Simulation summary

Calculations on GeTiO3 (R-3, rhombohedral) with rev-vdW-DF2 (remark: without LO-TO splitting) yield a highest Γ-point phonon frequency of 663 1/cm.
With PET-MAD-S 1.6 (machine-learned potential), we obtain for B2 RuTi (Pm-3m, cubic) (remark: without LO-TO splitting) a highest Γ-point phonon frequency of 218 1/cm.
With LDA, we obtain for Ca3F2Br4 (I4/mmm) (remark: doubtful; without LO-TO splitting) a highest Γ-point phonon frequency of 517 1/cm.
Calculations on GeSi3 (P21/m) (at 4.5 GPa) with GFN1-xTB (tight binding) (remark: without LO-TO splitting) yield a highest Γ-point phonon frequency of 483 1/cm. Experimentally, Si0.75Ge0.25 (diamond-type random alloy, Fd-3m) has a highest zone-centre phonon of 502 cm⁻¹ (film, 300 K, Raman scattering).
Calculations on Na2InAlCl6 (P4/mmm) with PET-MAD-S 1.6 (machine-learned potential) (remark: without LO-TO splitting) yield a highest Γ-point phonon frequency of 358 1/cm.
Calculations on calcite-type InBO3 with PBEsol (remark: without LO-TO splitting) yield a highest Γ-point phonon frequency of 1226 1/cm.
With PBEsol, we obtain for MgZn5Se3Te3 (P3m1, trigonal) ([11-20], [0001] shear strain component = +1.12%) (remark: without LO-TO splitting) a highest Γ-point phonon frequency of 282 1/cm.
Calculations on PtS2 (P-3m1, trigonal) (+3% axial strain in the [1-100] direction) with PBE+D3(BJ) (remark: doubtful: differences from other cells or methods may come from unequal k-meshes, smearings or other settings; without LO-TO splitting) yield a highest Γ-point phonon frequency of 329 1/cm. Experimentally, PtS2 (P-3m1) has a highest zone-centre phonon of 343 cm⁻¹ (film, Raman).
With PBE, we obtain for ZnAl (R-3m) (on the lattice of CdAl) (remark: without LO-TO splitting) a highest Γ-point phonon frequency of 95 1/cm.
With LDA, we obtain for ordered In0.5Al0.5P0.5Sb0.5 (Pmm2, orthorhombic) (-3% axial strain in the [001] direction) (remark: without LO-TO splitting) a highest Γ-point phonon frequency of 376 1/cm.
Calculations on LiAlS2 (P3m1, trigonal) with PBE (remark: without LO-TO splitting) yield a highest Γ-point phonon frequency of 554 1/cm.
Calculations on ordered Sn0.5Ge0.25Si0.25 (P-4m2, tetragonal) ((001)-plane biaxial strain: -0.5%) with PBEsol (remark: doubtful: the k-mesh, or the interpolation on it, may be too coarse; without LO-TO splitting) yield a highest Γ-point phonon frequency of 326 1/cm.
Calculations on ordered Cd0.5Zn0.5S0.5Se0.5 (P3m1, trigonal) (+3.6% axial strain in the [0001] direction) with Stillinger-Weber (force field) (remark: without LO-TO splitting) yield a highest Γ-point phonon frequency of 420 1/cm.
Calculations on ordered Sn0.25Ge0.75 (P-3m1, trigonal) ((0001)-plane biaxial strain: +1.6%) with PBEsol (remark: without LO-TO splitting) yield a highest Γ-point phonon frequency of 264 1/cm.
Calculations on Cs2AgYBr6 (Fm-3m, cubic) with PBE+SOC (remark: without LO-TO splitting) yield a highest Γ-point phonon frequency of 178 1/cm.
Calculations on ScInN2 (R-3m) (+1% biaxial strain in the (0001) plane) with PBE (remark: without LO-TO splitting) yield a highest Γ-point phonon frequency of 552 1/cm.
With SevenNet-0 (machine-learned potential), we obtain for TiPb2TaO6 (Fm-3m) (remark: without LO-TO splitting) a highest Γ-point phonon frequency of 750 1/cm.
Calculations on CoFe7N2 (P4/mmm, tetragonal) with SevenNet-l3i5 (machine-learned potential) (remark: without LO-TO splitting) yield a highest Γ-point phonon frequency of 468 1/cm.
With LDA, we obtain for ScN (P6_3/mmc, hexagonal) (remark: without LO-TO splitting) a highest Γ-point phonon frequency of 519 1/cm. As measured, ScN (Fm-3m) has a highest zone-centre phonon of 340.7 cm⁻¹ (film, spectroscopic ellipsometry).
With PBEsol, we obtain for Ga3P2As (P3m1, trigonal) (remark: without LO-TO splitting) a highest Γ-point phonon frequency of 365 1/cm.
With PBEsol, we obtain for InAl2P3 (P3m1, trigonal) ((0001)-plane biaxial strain: -3.6%) (remark: without LO-TO splitting) a highest Γ-point phonon frequency of 454 1/cm.
Calculations on cubic Li3Bi (Fm-3m, cubic) with PET-OMAD-S (machine-learned potential) (remark: without LO-TO splitting) yield a highest Γ-point phonon frequency of 321 1/cm.
Calculations on Zr2Nb3N5 (I4/mmm, tetragonal) with PET-OMat-S (machine-learned potential) (remark: without LO-TO splitting) yield a highest Γ-point phonon frequency of 547 1/cm.
Calculations on La2ScVO6 (P4/mmm, tetragonal) with PET-OMat-S (machine-learned potential) (remark: without LO-TO splitting) yield a highest Γ-point phonon frequency of 758 1/cm.
Calculations on NaCsGeBr6 (F-43m, cubic) with PBEsol+D3 (remark: without LO-TO splitting) yield a highest Γ-point phonon frequency of 212 1/cm.
Calculations on PtCo2NiSi8 (R3m) with PET-OMat-S (machine-learned potential) (remark: without LO-TO splitting) yield a highest Γ-point phonon frequency of 393 1/cm.
Calculations on Sr3Nb2O8 (R-3m, rhombohedral) with PBEsol (remark: without LO-TO splitting) yield a highest Γ-point phonon frequency of 871 1/cm.
Calculations on Ga2ScN3 (P3m1, trigonal) (in the unit cell of Ga2AlN3) with PBEsol (remark: without LO-TO splitting) yield a highest Γ-point phonon frequency of 785 1/cm.
Calculations on CdZnS2 (P3m1) (-3% biaxial strain in the (11-20) plane) with PBE (remark: without LO-TO splitting) yield a highest Γ-point phonon frequency of 325 1/cm.
With PBEsol, we obtain for ordered Ba0.5Ca0.5TiO3 (Fm-3m, cubic) ((110)-plane biaxial strain: +1%) (remark: without LO-TO splitting) a highest Γ-point phonon frequency of 794 1/cm.
With PBE, we obtain for LiBeAs (P4/nmm, tetragonal) ((110)-plane biaxial strain: +1.5%) (remark: without LO-TO splitting) a highest Γ-point phonon frequency of 550 1/cm.
Calculations on KLuS2 (R-3m, rhombohedral) with PBE (remark: without LO-TO splitting) yield a highest Γ-point phonon frequency of 274 1/cm. Experimentally, KLuS2 (R-3m) has a highest zone-centre phonon of 287 cm⁻¹ (single crystal, 300 K, Raman).